Computed values

At the r²SCAN+rVV10 level, Na3AlF6 (C2/m) shows a volume per atom of 13.9 A^3/atom. In experiments on Na3AlF6 (P21/c), the volume is 11.74 Å³/atom (diffraction). At the r²SCAN+rVV10 level, mercury(II) molybdate (C2/c, No. 15) shows a volume per atom of 13.4 A^3/atom. Experimentally, it has a volume of 13.58 Å³/atom (diffraction). At the r²SCAN+rVV10 level, ClLa<sub>2</sub>N (R-3m, No. 166) shows a volume per atom of 21.7 A^3/atom. According to r²SCAN+rVV10, Cs<sub>2</sub>K<sub>2</sub>P<sub>2</sub>Zn (R-3m, No. 166) has a volume per atom of 37.6 A^3/atom. According to r2SCAN, BaCsF<sub>6</sub>La (I4mm, No. 107) has a volume per atom of 20.1 A^3/atom. According to r²SCAN+rVV10, ScZr (Pmma, No. 51) has a volume per atom of 23.6 A^3/atom. At the r²SCAN+rVV10 level, Cs3Ca2Br7 (I4/mmm) shows a volume per atom of 38.5 A^3/atom. According to HSE06, copper(I) borate (R32, No. 155) has a volume per atom of 12.0 A^3/atom. At the r²SCAN+rVV10 level, BaCuGe (P6<sub>3</sub>/mmc, No. 194) shows a volume per atom of 25.6 A^3/atom. At the r2SCAN level, CaY2O4 (Fd-3m) shows a volume per atom of 15.8 A^3/atom. At the HSE06 level, AgGaSSe (I2<sub>1</sub>2<sub>1</sub>2<sub>1</sub>, No. 24) shows a volume per atom of 23.4 A^3/atom. At the r2SCAN level, HRh<sub>2</sub>Sc<sub>2</sub> (P4/mmm, No. 123) shows a volume per atom of 13.9 A^3/atom. According to r2SCAN, PbMg(CO3)2 (R-3) has a volume per atom of 11.6 A^3/atom. According to r²SCAN+rVV10, InLi<sub>4</sub>NaO<sub>4</sub> (P2/c, No. 13) has a volume per atom of 9.5 A^3/atom. According to r2SCAN, Ta4Ni2H3 (P-4m2) has a volume per atom of 11.2 A^3/atom. At the r2SCAN level, NaTaSi2O7·3H2O (P1) shows a volume per atom of 9.7 A^3/atom. At the r2SCAN level, Hg<sub>2</sub>NaSr (Amm2, No. 38) shows a volume per atom of 30.8 A^3/atom. According to vdW-DF-cx, tin telluride (R-3m, No. 166) has a volume per atom of 32.2 A^3/atom. As measured, SnTe (Fm-3m) has a volume of 31.55 Å³/atom (diffraction). At the r²SCAN+rVV10 level, LiNbF6 (R-3) shows a volume per atom of 12.3 A^3/atom. According to r2SCAN, B3 beryllium selenide has a volume per atom of 17.2 A^3/atom. According to r2SCAN, Ge<sub>3</sub>S<sub>2</sub>Se (Cmc2<sub>1</sub>, No. 36) has a volume per atom of 23.6 A^3/atom. According to HSE06, NaPZn (P6<sub>3</sub>/mmc, No. 194) has a volume per atom of 20.3 A^3/atom. According to r²SCAN+rVV10, As<sub>2</sub>BaCa (P-62m, No. 189) has a volume per atom of 31.0 A^3/atom. At the r²SCAN+rVV10 level, La1 Rb1 S2 (R3̄m) shows a volume per atom of 30.4 A^3/atom. In experiments on La1 Rb1 S2 (R-3m), the volume is 30.54 Å³/atom (293 K, diffraction). At the r2SCAN level, Li<sub>6</sub>SiTl<sub>2</sub> (Cmmm, No. 65) shows a volume per atom of 19.2 A^3/atom. According to r²SCAN+rVV10, Rb2HgS2 (Pbam) has a volume per atom of 31.9 A^3/atom. According to r²SCAN+rVV10, 2H-CuO<sub>2</sub>Y (P6<sub>3</sub>/mmc, No. 194) has a volume per atom of 15.2 A^3/atom. According to r2SCAN, Ag<sub>2</sub>S<sub>4</sub>SiSr (I-42m, No. 121) has a volume per atom of 22.0 A^3/atom. At the r²SCAN+rVV10 level, Br<sub>2</sub>ClInTl<sub>2</sub> (P-3m1, No. 164) shows a volume per atom of 29.5 A^3/atom. At the r²SCAN+rVV10 level, LiN<sub>3</sub>Th<sub>2</sub> (Immm, No. 71) shows a volume per atom of 16.5 A^3/atom. According to r2SCAN, Cu<sub>2</sub>H<sub>2</sub>Pd (I-4m2, No. 119) has a volume per atom of 9.2 A^3/atom. According to PBEsol, F<sub>6</sub>Na<sub>2</sub>PbSn (R3, No. 146) has a volume per atom of 16.1 A^3/atom.